| crystal | space group | system | theory | remark | result | measured |
|---|---|---|---|---|---|---|
| TiW₂Al₂ intermetallic | P4/mbm, no. 127 | - | HSE06 | - | average volume per atom 15 A^3/atom | - |
| Fe₄Ni₂GaPb intermetallic | P4̄m2, no. 115 | - | SevenNet-l3i5 (machine-learned potential) | - | bulk modulus B_0 127 GPa | - |
| Ba₄NiAgO₈ (barium nickel silver oxide) | Cmmm, no. 65 | ε_[100] = +2%, uniaxial | r2SCAN-L | - | average DOS within approximately ±0.4 eV of the Fermi level 0.777 states/eV per atom; spin polarisation near the Fermi level -21.07 %; maximum local spin moment 0.219 μ_B | - |
| C30H15IN9 | P1 | at 1 GPa | r2SCAN+D3(BJ) | doubtful: the cell isn't fully relaxed | maximum local spin moment 0.096 μ_B | - |
| HfSiC2 | Pmm2 | - | optB88-vdW | doubtful: it includes the strain energy of another functional's geometry | formation energy 0.4 eV per atom | - |
| CeCo₃B₂ (cerium cobalt boride) | P6/mmm, no. 191 | biaxially strained by +1% in the (0001) plane | PBEsol+SOC | - | average DOS within approximately ±0.2 eV of the Fermi level 0.662 states/eV per atom | - |
| Zr₂Pt₆B (zirconium platinum boride) | Fm3̄m, no. 225 | - | HSE06 | - | average DOS within approximately ±0.2 eV of the Fermi level 0.901 states/eV per atom | - |
| A7 P | R3̄m, no. 166 | biaxially strained by -1% in the (0001) plane | r2SCAN+D3(BJ) | - | out-of-plane strain ε_⊥ for the (0001) orientation 0.628 % | - |
| Nb₂Ti₃N₅ (niobium titanium nitride) | P6̄m2, no. 187 | - | r2SCAN | - | average volume per atom 10 A^3/atom | - |
| Pb5ZnSeTe5 | P3m1 | - | TPSSh | - | calculated band gap 1.0 eV | - |
| ScBi3Ru2O9 | C2/m | at 15 GPa | HSE06 | - | magnetization M 0.1 Bohr magnetons per atom | - |
| PtAuBi2 | P-3m1 | - | PBEsol | - | formation energy -0.2 eV per atom | - |
| TaAu₃ intermetallic | P6̄m2, no. 187 | - | PET-OMat-S (machine-learned potential) | - | formation energy 0.0 eV per atom | - |
| Al6MoO12 | R-3 | - | r2SCAN | doubtful | harmonic average of the effective mass of holes over crystal directions 1.018 m_0 | - |
| PdB₂SiO₆ | R3̄, no. 148 | - | r2SCAN | - | average volume per atom 9 A^3/atom | - |
| RhCo6Pt | P-6m2 | - | HISS | - | average DOS within approximately ±0.2 eV of the Fermi level 0.220 states/eV per atom; spin polarisation near the Fermi level -15.19 %; maximum local spin moment 2.182 μ_B | - |
| ordered Ge₁.₅Si₁.₅N₄ | C2, no. 5 | - | PET-MAD-S 1.6+D3(BJ) (machine-learned potential) | - | Voigt–Reuss–Hill shear modulus 133.1 GPa; modulus of elasticity (Hill average) 338.3 GPa; ν (Hill average) 0.271; Vickers hardness predicted by an empirical model 20.10 GPa; isotropic aggregate V_P 9.405 km/s; transverse elastic wave velocity in the polycrystal 5.273 km/s | - |
| W₂CoNiSi₂ (tungsten cobalt nickel silicide) | R3̄m, no. 166 | - | PET-OMat-S (machine-learned potential) | - | Voigt–Reuss–Hill shear modulus 36.35 GPa; modulus of elasticity (Hill average) 102.4 GPa; elastic stiffness c11 214.8 GPa; elastic stiffness c12 185.8 GPa; elastic stiffness c13 148.1 GPa; elastic stiffness c33 283.5 GPa | - |
| ZnPb₃O₄ (zinc lead oxide) | Amm2, no. 38 | - | DD-r2SCANH | - | strong-absorption edge at α = 10 × 10⁴ cm⁻¹ 2.755 eV; power reflection coefficient at 589 nm 19.98 %; real refractive index (589 nm) 2.616; k at 589 nm 0.031; real refractive index (193 nm) 2.042; k at 193 nm 1.235 | - |
| TaMnC (tantalum manganese carbide) | P6̄2m, no. 189 | - | PET-OMat-S (machine-learned potential) | - | formation energy -0.3 eV per atom | - |
| C₆H₆GaIO₂ | P1̄, no. 2 | - | LDA | doubtful: it includes the strain energy of another functional's geometry | formation energy -0.4 eV per atom | - |
| CsCl-type CoGa | - | at 10 GPa | r2SCAN | - | average volume per atom 11 A^3/atom | CoGa (Pm-3m) at ambient pressure: volume 11.92 Å³/atom (diffraction) |
| Cs3KRb2O6 | Imm2 | -1.2% biaxial strain in the (001) plane | N12 | - | electron effective mass 0.67 m_0 | - |
| PtCo₃Ag₃Cu intermetallic | P4̄m2, no. 115 | - | PET-OMat-S (machine-learned potential) | - | lowest zone-centre optic mode frequency (negative when imaginary) 76.18 cm^-1 | - |